Crystal; Space group; System; Functional; Remark; Result; measured
HfTiV2O8; Pm; -; LDA; -; "density of states within about 0.4 eV of the Fermi level 0.262 states/eV per atom; spin polarisation near the Fermi level 64.79 %; largest spin moment on one atom 0.978 μB"; -
Zn2SiO4-V; Imma; Pb substituting for Zn (site 3 of 3), 1 in 8; HSE06; -; "lattice constant a 5.843 Å; lattice constant b 11.78 Å; lattice constant c 8.574 Å; mean distance from the doped site to its 6 nearest neighbours 2.405 Å; change in volume per atom 6.023 %"; -
PuH3; P63/mmc; -; GGA-PBEsol; not the ground state; "lattice constant a 3.674 Å; lattice constant c 6.543 Å"; a = 3.78 Å (quoted experiment)
BaNiO3; P63mc; Be substituting for Ni, 1 in 6; r²SCAN; doubtful: it includes the strain energy of another functional's geometry; substitution energy -0.1 eV; -
In5As2Sb3; Cm; -; GGA-PBEsol; -; energy of formation -0.1 eV/atom; -
Ge2SnTe4; P-1; -; r²SCAN; -; density of states within about 0.4 eV of the Fermi level 0.380 states/eV per atom; -
Ba2SrSnTe4; Amm2; -; PET-OMAD-S (machine-learned potential); -; "shear modulus (Hill average) 15.99 GPa; Young's modulus (Hill average) 40.78 GPa; highest zone-centre vibration of the computed cell 135.3 cm⁻¹; energy of mixing from Ba3SnTe4 and Sr3SnTe4 in the Pmm2 structure 11.31 meV/atom; Poisson's ratio (Hill average) 0.275; longitudinal speed of sound in a polycrystal 3.101 km/s"; -
Mg2CdZnTe4; R3m; (11-20)-oriented surface, 6.7 Å thin film; optB88-vdW; -; ionization energy 5.6 eV; -